## MgSc6HfO12 (C2), -0.5% equibiaxial strain in (001)
DFT-PBE results
lattice constant a: 11.65 Å
lattice constant b: 9.117 Å
lattice constant c: 5.824 Å
density: 3.900 g/cm³
mean distance to the nearest neighbour: 1.992 Å
shortest distance from Mg to its first shell of neighbours: 2.130 Å

## ZnTlGaO4 (R3m)
DFT-PBE results
elastic constant C33: 213.4 GPa
elastic constant C44: 47.53 GPa
Poisson's ratio (Hill average): 0.354
longitudinal speed of sound in a polycrystal: 5.160 km/s
transverse speed of sound in a polycrystal: 2.454 km/s
elastic Debye temperature: 351.9 K

## CsTlCl3 (Fm-3m), uniaxially strained by -2% along [111]
PBE+D3(BJ) results
theoretical band gap: 1.0 eV
measured: unstrained CsTlCl3 (perovskite): optical gap = 2.5 eV (approximate value)

## osbornite (TiN)
SCAN results
density of states within about 0.2 eV of the Fermi level: 0.413 states/eV per atom
mean Fermi velocity: 7.252 10⁵ m/s

## Ga2InAlP4 (P3m1), P3m1 ordered phase, 20% dissimilar pairs
DFT (LDA) results
remark: doubtful: it includes the strain energy of another functional's geometry
energy relative to the P3m1 order with 40% unlike pairs: -1.451 meV/atom

## AuTlTe2 (I-4m2), -2.25% biaxial strain in the (001) plane, other dimensions held
DFT-r2SCAN results
remark: without LO-TO splitting
top optical phonon: 135 cm⁻¹

## CaLi2 (Imma)
WC results
volume: 27 Å³ per atom
measured: CaLi2 (Fd-3m): volume = 28.94 Å³/atom (diffraction)

## Sc4Fe2InAl (Pmmm), +1.2% equibiaxial strain in (010)
DFT-PBE results
lattice constant a: 3.256 Å
lattice constant b: 6.384 Å
lattice constant c: 7.086 Å
density: 4.886 g/cm³
mean distance to the nearest neighbour: 2.801 Å
shortest distance from Fe to its first shell of neighbours: 2.707 Å

## SrZrO3 (Pm-3m), lattice fixed to that of SrTiO3
revPBE results
theoretical band gap: 3.6 eV

## LiAlSn2O6 (R3), -1.2% equibiaxial strain in (0001)
HSE06@PBE results
theoretical band gap: 4.4 eV

## Sb2S3 (C2/m), -1.5% equibiaxial strain in (001)
MACE-MPA-0+D3(BJ) (machine-learned potential) results
volume: 24 Å³ per atom
measured: unstrained Sb2S3 (Pnma): volume = 24.30 Å³/atom (diffraction)

## Ba2LaCu3O7 (Pmmm), +2% equibiaxial strain in (001)
DFT-PBEsol results
mean in-plane stress, positive in tension: 4.917 GPa

## HfTiNb2N4 (P2/m), +1.5% equibiaxial strain in (001)
DFT-PBEsol results
longest distance from Hf to its first shell of neighbours: 2.195 Å
strain normal to the (001) plane: -1.415 %

## L21 LuAu2In
MS2 results
density of states within about 0.2 eV of the Fermi level: 0.402 states/eV per atom
mean Fermi velocity: 8.984 10⁵ m/s

## RuCoNiSi6 (P3m1)
vdW-DF-cx results
remark: doubtful: it includes the strain energy of another functional's geometry
energy of formation: -0.4 eV per atom

## GeSi3O8 (C2/m), +1.5% equibiaxial strain in (010)
PET-MAD-S 1.6 (machine-learned potential) results
energy relative to the unstrained cell: 5.198 meV/atom
mean in-plane stress, positive in tension: 6.491 GPa

## ZnGeN2 (R3m), lattice fixed to that of ZnSiN2
PBE+D3(BJ) results
remark: doubtful
mean distance from the Ge site to its first shell of neighbours: 1.746 Å

## PtGe (F-43m), lattice fixed to that of SnGe
DFT-PBE results
bulk modulus: 9 GPa

## LaFe3B4O12 (R32), +1.5% biaxial strain in the (0001) plane
DFT-r2SCAN results
remark: not the ground state
net moment: 0.8 μB per atom

## Cu5Sn (P-6m2)
DFT-PBEsol results
density: 8.690 g/cm³
mean distance to the nearest neighbour: 2.544 Å
lattice constant a: 2.815 Å
lattice constant c: 12.15 Å
mean distance from the Sn site to its 12 nearest neighbours: 2.817 Å

## Ti3Mn3InSb (Amm2), +1.6% equibiaxial strain in (001)
AM05 results
remark: doubtful
theoretical band gap: 0.0 eV

## AuTeI (P2_1/c)
rev-vdW-DF2 results
volume: 34 Å³ per atom
measured: volume = 32.36 Å³/atom (diffraction)

## Ba2NbSnO6 (P4/mmm), under 10 GPa pressure
DFT-r2SCAN results
volume: 13 Å³ per atom

## HfZrO4 (Pmmn), +1.6% equibiaxial strain in (001)
DFT-PBE results
mean electron mass: 0.92 electron masses

## V2Nb2MoC5 (R-3m)
MACE-MPA-0 (machine-learned potential) results
energy of formation: -0.3 eV per atom

## SnSi7 (Pm), under biaxial strain of -1.5% in the (001) plane, other dimensions fixed
HSE06@PBE results
theoretical band gap: 0.7 eV

## Al3InP4 (Amm2), Imm2-type ordering
AM05 results
remark: doubtful: it includes the strain energy of another functional's geometry
energy of formation: -0.4 eV per atom

## BiScO3 (Pnma)
SevenNet-l3i5+D3(BJ) (machine-learned potential) results
volume: 13 Å³ per atom
measured: BiScO3 (C2): volume = 13.73 Å³/atom (diffraction)

## BaSrO2 (R-3m), [0001], [11-20] shear strain component = +0.75%
rigid-ion Morse (force field) results
energy relative to the unstrained cell: 0.168 meV/atom
shear stress: 0.383 GPa

## Ge (Pm-3m), at 10 GPa
LAK results
volume: 18 Å³ per atom
measured: Ge (Fd-3m) at ambient pressure: volume = 22.63 Å³/atom (diffraction)

## face-centered cubic Ir, under 1.5 GPa pressure
revTPSS results
density of states within about 0.2 eV of the Fermi level: 0.907 states/eV per atom
mean Fermi velocity: 7.925 10⁵ m/s
Drude plasma energy (mean over directions): 10.71 eV
resistivity times mean free path, ρλ (mean over directions): 3.696 10⁻¹⁶ Ω m²
measured: Ir (Fm-3m): product of resistivity and mean free path = 3.8 10⁻¹⁶ Ω m² (film, 295 K, by Fuchs' model, Fuchs-Sondheimer fit of resistivity against thickness)

## ZrWSi2 (Pmmm)
DFT-r2SCAN results
remark: doubtful: the k-mesh, or the interpolation on it, may be too coarse
density of states within about 0.2 eV of the Fermi level: 0.514 states/eV per atom